Task: estimate the PBEsol result for Ti4AgCu (P4/mmm).
Answer: unit-cell parameter a 2.902 Å, lattice parameter c 11.18 Å, mass per unit volume 6.399 g/cm^3, mean nearest-neighbour (NN) spacing 2.738 Å and shortest interatomic distance 2.669 Å

Task: estimate the LDA result for a vanadium atom occupying a titanium lattice site (site 2 of 2) in HfTi$_{3}$Si$_{8}$ (C222, No. 21) (1 out of 6).
Answer: unit-cell parameter a 8.189 Å, b-axis length 8.508 Å, lattice parameter c 4.768 Å, average distance from the dopant site to its 10 nearest neighbors 2.634 Å and lattice volume change on a per-atom basis -1.261 %

Task: estimate the r2SCAN result for Na2Ag2SeTe (P4mm).
Answer: unit-cell parameter a 4.373 Å and lattice parameter c 7.405 Å

Task: estimate the PBEsol result for InGa5N6 (Cm).
Answer: unit-cell parameter a 11.96 Å, b-axis length 3.233 Å and lattice parameter c 7.720 Å

Task: estimate the LDA result for a Si$_{Al}$ center (5-fold site) in BaAl$_{4}$ (I4/mmm, No. 139) (doped at 1 in 20, biaxially strained by +1.5% in the (001) plane).
Answer: unit-cell parameter a 4.544 Å, lattice parameter c 10.94 Å, average distance from the dopant site to its 5 nearest neighbors 2.604 Å and lattice volume change on a per-atom basis -1.202 %

Task: estimate the PBEsol result for a Bi$_{Sn}$ center (site 1 of 2) in Sn$_{3}$N$_{4}$ (P31c, No. 159) (1 out of 12).
Answer: unit-cell parameter a 9.185 Å, lattice parameter c 6.596 Å, average distance from the dopant site to its 4 nearest neighbors 2.176 Å and lattice volume change on a per-atom basis 1.589 %

Q: What does PBE give for a Te$_{P}$ center in AlP (Imm2, No. 44) (doped at 1 in 16, biaxially strained by +0.8% in the (110) plane)?
A: The unit-cell parameter a is 3.910 Å, the b-axis length is 3.924 Å, the lattice parameter c is 5.550 Å, the average distance from the dopant site to its 4 nearest neighbors is 2.707 Å and the lattice volume change on a per-atom basis is 0.903 %.

Task: estimate the PBE result for Rb$_{2}$MnS$_{2}$ (Ibam, No. 72).
Answer: unit-cell parameter a 7.136 Å, b-axis length 13.29 Å and lattice parameter c 6.422 Å
In experiments on it, a = 7.119, b = 13.14, c = 6.295 Å (diffraction, on the paper's own axes).